According to HSE06, a neutral Ba vacancy in Ba2Au3 [R-3m] (35-atom cell) has a density of states within about 0.4 eV of the Fermi level of 0.445 states/eV per atom.

According to AM05, L12 Co₃Pd (remark: doubtful: it includes the strain energy of another functional's geometry) has a formation energy of 0.1 eV/atom.

According to PBEsol, a neutral Pd-on-Nb antisite in tetragonal Nb₂Pd₉Sb [P4/mmm] (24-atom cell, from the pure elements) has a formation energy of 0.5 eV.

According to PBEsol, triclinic AlAs₃Ga₃In₂Sb₃ [P1] has a density of 5.314 g/cm³, a mean distance to the nearest neighbour of 2.556 Å, a lattice constant a of 6.016 Å, a lattice constant b of 7.399 Å, a lattice constant c of 8.559 Å and a mean distance from In to its 4 nearest neighbours of 2.707 Å.

When UB2O6 (C2) is measured, the volume is 12.88 Å³/atom (296 K, diffraction). At the r2SCAN+D4 level, UB2O6 [C2] shows a volume of 13 Å³/atom.

In the lab, AgCNS (C2/c) shows a band gap of 3.4 eV (powder, nanostructure, diffuse reflectance). According to TM, orthorhombic AgCNS [Pnnm] has a calculated widest gap near the Fermi level of 2.353 eV and a calculated gap between filled and empty levels of 2.353 eV.

According to r2SCAN, tetragonal NbRu₄Ti₃ [P4/mmm] has a calculated band gap of 0.0 eV.

According to SOGGA, a (110) slab of tetragonal AlIn₃Pd₄ [P4/mmm] (11.1 Å film) (remark: doubtful: it includes the strain energy of another functional's geometry) has a surface energy of 1.2 J/m2.

According to PET-MAD-S 1.6 (machine-learned potential), a neutral Al vacancy defect in AlC₂Hf₃ MAX phase (36-atom cell, from the pure elements) has a formation energy of 2.8 eV.

At the PBEsol level, Cs3K2NaAs2 [C2/m] shows a density of states within about 0.4 eV of the Fermi level of 0.672 states/eV per atom.

According to r2SCAN, cubic BaNbO₃ has a density of states within about 0.4 eV of the Fermi level of 0.253 states/eV per atom.

According to r2SCAN, a (101) slab of tetragonal GeTe₄Zn₂ [I4̄2m] (10.6 Å film) has an ionization potential of 5.4 eV.

At the HSE06 level, a (001) slab of barite-type ClO₄Tl (7.5 Å film) shows a surface energy of 0.1 J/m2.

According to AM05, θ-NTa [P6̄m2] has a density of states within about 0.4 eV of the Fermi level of 0.066 states/eV per atom.

According to HSE06, a (110) slab of monoclinic In₂Pd₈Zn [C2/m] (11.7 Å film) has a calculated band gap of 0.0 eV.

According to MVS, the neutral I self-interstitial in tetragonal CsI₂Li [P4/nmm] (64-atom cell) has a net spin moment of the cell of 1 μB and a largest spin moment on one atom of 0.298 μB.

At the PET-OMAD-S (machine-learned potential) level, a (112̄0) slab of rhombohedral AsBiHg [R3m] (6.0 Å film) shows a surface energy of 0.4 J/m2.

According to vdW-DF-cx, a (0001) slab of hexagonal Co₃Ti₄ [P6₃/m] (6.3 Å film) has a density of states within about 0.2 eV of the Fermi level of 1.258 states/eV per atom.

At the r2SCAN level, a (112̄0) slab of rhombohedral GaLaNi₂ [R3̄m] (12.4 Å film) shows a mean distance to the nearest neighbour of 2.491 Å, a distance between the film's outermost nuclei of 10.80 Å and a shortest distance between two atoms of 2.371 Å.

At the r2SCAN level, InFe2Co9N3 [P-3m1] shows a magnetic moment of 1.3 μB/atom.

At the r2SCAN level, a neutral Zn-on-Te antisite (site 2 of 3) in trigonal HgS₃Te₃Zn₅ [P3m1] (36-atom cell, from the pure elements) shows a formation energy of 3.5 eV.

At the HSE06 level, the (11-20) surface of TiTaW [P3m1] (4.5 Å film) (remark: doubtful: it includes the strain energy of another functional's geometry) shows a surface energy of 2.7 J/m2.

At the r2SCAN level, a (001) slab of monoclinic AuBa₄Pd [C2/c] (6.4 Å film) shows a mean distance to the nearest neighbour of 3.115 Å, a distance between the film's outermost nuclei of 3.285 Å and a shortest distance between two atoms of 3.059 Å.

In experiments on GaSb (F-43m), the band gap is 0.7 eV (zincblende, 300 K). At the HSE06 level, GaSb shows a calculated widest gap near the Fermi level of 0.737 eV and a calculated gap between filled and empty levels of 0.737 eV.

According to PBEsol, orthorhombic CsF₃Sn [Pnma] has a Poisson's ratio (Hill average) of 0.283, a longitudinal speed of sound in a polycrystal of 2.325 km/s, a transverse speed of sound in a polycrystal of 1.280 km/s and an elastic Debye temperature of 151.6 K.

At the r2SCAN level, a Mn-for-Ti substitution in trigonal IrScTi [P31m] (1 in 9) shows a density of states within about 0.4 eV of the Fermi level of 0.936 states/eV per atom, a spin polarisation near the Fermi level of -1.49 %, a net spin moment of the cell of 1.226 μB and a largest spin moment on one atom of 3.879 μB.

According to HSE06, As substituting for Te (site 1 of 4) in Cd10SSe5Te4 [P1] (1 in 8) (remark: doubtful: a missing or small moment may come from starting with too little spin, or none) has a calculated widest gap near the Fermi level of 0.738 eV, a net spin moment of the cell of 0.000 μB and a largest spin moment on one atom of 0.000 μB.

At the r2SCAN level, a Pb-for-Bi substitution in cubic AuBiPdPt [F4̄3m] (1 in 8) (remark: doubtful) shows a density of states within about 0.4 eV of the Fermi level of 0.361 states/eV per atom.

According to PBE0, monoclinic Ag₈F₂₇Ga₄Mg₄O [Pm] has a calculated gap between filled and empty levels of 2.169 eV and a largest spin moment on one atom of 0.431 μB.

According to optB88-vdW, a (101) slab of tetragonal Cu₂Hf₃Ru [P4/mmm] (9.1 Å film) (remark: doubtful: it includes the strain energy of another functional's geometry) has a surface energy of 2.4 J/m2.

At the r2SCAN level, a (110) film of Y3ZnGa2 (about 10 Å thick, with Al for the outermost Ga) shows a work function of 3.5 eV.

According to r2SCAN+rVV10, the neutral Ca self-interstitial in tetragonal CaO₄Ru [I4₁/amd] (48-atom cell) has a net spin moment of the cell of 0.000 μB and a largest spin moment on one atom of 0.883 μB.